1. BiAs3SeTe5 [Cm]: r2SCAN+D3(BJ) atomic volume 29.5 Å^3/atom
2. hafnium tin oxide HfSnO4 [P2/c], (001) slab, film thickness 5.3 Å: PBE mean nearest-neighbor separation 2.060 angstrom, film thickness measured between the outermost atomic centers 3.641 angstrom, separation of the closest pair of atoms 2.054 angstrom
3. InGaAsBi (11-20) [R3m], film thickness 13.2 Å: PBE CBM depth below vacuum 3.89 eV
4. ZrGe2Si3N8 [Pm]: PBEsol mean electronic dielectric constant ε∞ 5.264, mean long-wavelength refractive index 2.294
5. FeCu4Al5 intermetallic [P4/mmm], Ru at the Fe position (RuFe), 1-in-4 replacement: WC density of states N(E) averaged over approximately EF ± 0.4 eV 0.308 states/eV per atom
6. Zn2TeSe [P-4m2], neutral Zn-on-Te antisite, 32-atom cell, from the pure elements: PET-OMat-S+D3(BJ) (machine-learned potential) energy of formation 2.75 eV
7. tantalum niobium carbide Ta2NbC3 [I4/mmm], (001) slab, film thickness 6.7 Å: PBE surface formation energy 1.51 J/m^2
8. Ga2Al2P3As [Amm2], neutral As vacancy defect (VAs), 32 atoms per supercell: LDA (remark: doubtful) net magnetic moment of the simulation cell (spin only) 0.000 μ_B, max. atomic spin moment ms 0.000 μ_B
9. Ga2AlSb3 [Imm2], (100) surface, 8.7 Å film: PBEsol+D3(BJ) (remark: doubtful: it includes the strain energy of another functional's geometry) surface formation energy 0.85 J/m^2
10. ReFe3 intermetallic [P63/mmc], (0001) slab, film thickness 4.0 Å: PBE surface formation energy 2.74 J/m^2
11. SbSBr [Pnma], neutral Sb vacancy defect (VSb), 24 atoms per supercell: HSE06@PBE calculated max. energy gap near EF 1.109 eV, calculated energy gap between occupied and unoccupied states 0.604 eV, net magnetic moment of the simulation cell (spin only) 1 μ_B, max. atomic spin moment ms 0.135 μ_B [measured: undoped SbSBr (Pnma): band gap = 2.2 eV (single crystal, photoconductivity spectrum)]
12. Hf2CO [R-3m], Ti at the Hf position (TiHf), 1-in-14 replacement: PBEsol energy of substitution 0.00 eV
13. CoAg2Cu intermetallic [P4mm], (110) slab, film thickness 7.7 Å: MACE-MPA-0 (machine-learned potential) surface formation energy 0.99 J/m^2
14. RuNiAl3 intermetallic [I4mm], neutral Ru vacancy defect (VRu), 25 atoms per supercell: r²SCAN density of states N(E) averaged over approximately EF ± 0.4 eV 0.346 states/eV per atom
15. alpha-cristobalite SiO2 [P43212], (001) surface, 8.8 Å film: PBE ionization energy 8.05 eV [measured: SiO2 (amorphous): ionisation energy = 9.4 eV]
16. BaSrZnTeO6 [F-43m]: PBEsol me* 0.22 mₑ
17. niobium tungsten titanium oxide NbWTi2O8 [Cmmm], neutral O vacancy defect (VO) (next to 2 Ti and 1 W), relative to the pure elements, supercell of 24 atoms: SCAN (remark: doubtful: it includes the strain energy of another functional's geometry) energy of formation 6.11 eV
18. CdZnAl2Ga2O8 [Imm2]: LDA orientationally averaged effective hole mass (harmonic average) 1.011 mₑ
19. MgCdO2 [P4/mmm]: MACE-MPA-0 (machine-learned potential) atomic volume 12.0 Å^3/atom
20. HfTeF2 [P4/mmm]: HSE06 calculated E_gap 0.62 eV
21. Pt2SSe2Te [P3m1]: r2SCAN+D3(BJ) density of states N(E) averaged over approximately EF ± 0.4 eV 0.215 states/eV per atom
22. gallium aluminum oxide GaAlO3 [P1], neutral O vacancy defect (VO) (site 5 of 6), 30 atoms per supercell: LDA calculated max. energy gap near EF 2.679 eV, calculated energy gap between occupied and unoccupied states 2.679 eV [measured: GaAlO3 (alloy, R-3c): band gap = 6.45 eV (film, XPS energy-loss onset)]
23. RuPdNiSi6 [I4mm], (100) surface, 3.9 Å film: PBE density of states N(E) averaged over approximately EF ± 0.2 eV 0.540 states/eV per atom
24. yttrium nickel carbide YNiC2 [Amm2]: PBEsol density of states N(E) averaged over approximately EF ± 0.2 eV 0.315 states/eV per atom, mean carrier speed at the Fermi energy 3.561 10⁵ m/s